compound	space group	system	functional	remark	magnetization M [μB/atom]	observed
ReFe2Al	F-43m, #216	-	GGA-PBEsol	-	0.7	-
B2 TiCo	Pm-3m	-	TPSS	-	0.5	-
Ir2Co5Ni3	P3m1, #156	-	GGA-PBEsol	-	1.1	-
YCu2O4	I41/a	+1.5% biaxial strain in the (001) plane	vdW-DF2	-	0.1	-
NiFe	Pm-3m, #221	-	GGA-PBEsol	-	1.7	Fe0.5Ni0.5 (alloy, Fm-3m): saturation moment per atom = 1.65 μB (magnetisation)
Ru3Co2	I4/mmm, #139	uniaxially strained by +2.4% along [001]	GGA-PBEsol	doubtful	0.5	-
MnFe2Pt2Ni5	P4mm, #99	-	optB88-vdW	-	1.2	-
VSe2	R3m, #160	0.5 GPa	HSE06+D3(BJ)	-	0.3	-